* ordered MnCo2Ge0.5Si0.5 (space group R-3m, no. 166): r²SCAN magnetic moment 1.25 Bohr magnetons per atom
* InZnKAs2 (space group I-4m2, no. 119): HSEsol volume 25.5 Å³ per atom
* AgRbF2 (space group Pa-3, no. 205): r²SCAN volume 20.4 Å³ per atom
* CuPtPd (space group I4mm, no. 107): r²SCAN volume 13.9 Å³ per atom
* FeKO2 (space group Pna21, no. 33): GGA-PBE calculated density 3.20 g/cm^3, crystal binding energy relative to isolated atoms 4.54 eV/atom
* NbTiBa2O6 (space group Fm-3m, no. 225): GGA-PBE formation enthalpy -2.99 eV/atom
* ThK2I6 (space group P-31m, no. 162): HSE theoretical smallest direct gap 4.35 eV
* CuYGe (space group P63/mmc, no. 194), spin polarization neglected: r²SCAN volume 19.1 Å³ per atom
* CsCu2Cl3 (space group Cmcm): r2SCAN+rVV10 theoretical smallest direct gap 2.05 eV [lab value: CsCu2Cl3 (Cmcm): optical gap 4.33 eV (film, 90 K, optical absorption)]
* PdFe6LiN2 (space group P42/mmc, no. 131): r²SCAN formation enthalpy -0.16 eV/atom
* GeNBr (space group C2, no. 5): r2SCAN+rVV10 calculated density 4.16 g/cm^3, crystal binding energy relative to isolated atoms 3.83 eV/atom
* Cu2ZnO4 (space group Fd-3m): r2SCAN+rVV10 calculated density 6.08 g/cm^3, energy above the lowest-energy combination of other phases -24 meV atom⁻¹, crystal binding energy relative to isolated atoms 4.03 eV/atom
* MoY2Li2O5 (space group P-1, no. 2): r²SCAN formation enthalpy -2.63 eV/atom
* ReSr2CsO6 (space group P21, no. 4): r²SCAN calculated density 6.25 g/cm^3, crystal binding energy relative to isolated atoms 5.36 eV/atom
* BePbF4 (space group P21/m, no. 11): r2SCAN+rVV10 magnetic moment 0.00 Bohr magnetons per atom
* LuSbSe3 (space group Pnma, no. 62): r2SCAN+rVV10 volume 25.2 Å³ per atom
* IrInFeO6 (space group P3, no. 143): r2SCAN+U formation enthalpy -1.27 eV/atom
* AlLiCs2F6 (space group R-3m, no. 166): GGA-PBEsol volume 15.2 Å³ per atom
* AlMg2KTe4 (space group I-42m, no. 121): HSE theoretical smallest direct gap 2.29 eV
* Co3ScC (space group Pm-3m, no. 221): GGA-PBEsol calculated density 7.30 g/cm^3, N(EF) 0.27 per eV per atom
* Co4LiGe3 (space group Im-3m, no. 229): a learned potential, on a structure that the potential relaxed and DFT didn't MLIP-relaxed volume (no DFT relaxation) 11.41 Å³ per atom, MLIP formation energy (MLIP-relaxed structure, no DFT relaxation) -0.164 eV/atom, ML-potential decomposition energy (negative if stable, structure relaxed by the potential and not by DFT) 83 meV atom⁻¹
* BeMgLa2S5 (space group Cmc21, no. 36): GGA-PBE volume 20.8 Å³ per atom
* Os5Hf4Si (space group P4/mmm, no. 123): r²SCAN magnetic moment 0.00 Bohr magnetons per atom
* Au2MgGd (space group Fm-3m, no. 225): GGA-PBE (remark: metallic, and in good metals electrons carry most of the heat) Debye velocity vD 1.10 km/s, maximum sound velocity over all directions 3.07 km/s, min. single-crystal sound speed (all directions) 0.80 km/s, polycrystalline acoustic impedance 32.2 MRayl, Cahill minimum thermal conductivity κ_min at 300 K 0.34 W/(m K)
* VCrAlLiO7 (space group C2, no. 5): r²SCAN (remark: the magnetic order is undecided) magnetic moment 0.09 Bohr magnetons per atom
* V2Tl4O7 (space group P-3m1, no. 164): r²SCAN magnetic moment 0.00 Bohr magnetons per atom
* PaAcO4 (space group I41/amd, no. 141): HSE theoretical smallest direct gap 4.27 eV
* AlP (space group Cmc21, no. 36): r²SCAN magnetic moment 0.00 Bohr magnetons per atom
* diaspore-type GaO2H: HSE theoretical smallest direct gap 5.57 eV [lab value: GaO2H (α, Pnma): optical gap 5.27 eV (direct allowed transition, sol-gel dip-coated film on quartz, UV-VIS absorption)]
* CrScTe3 (space group Fddd, no. 70): r²SCAN max. atomic moment 3.18 μ_B, μ0M 0.25 T, min(E_non-FM) − EFM 6 meV per magnetic atom
* CoSe (space group P63/mmc, no. 194): DFT-LDA volume 13.5 Å³ per atom [lab value: volume 15.12 Å³/atom (diffraction)]
* La2CoO3F3 (space group C2/c): r²SCAN volume 12.8 Å³ per atom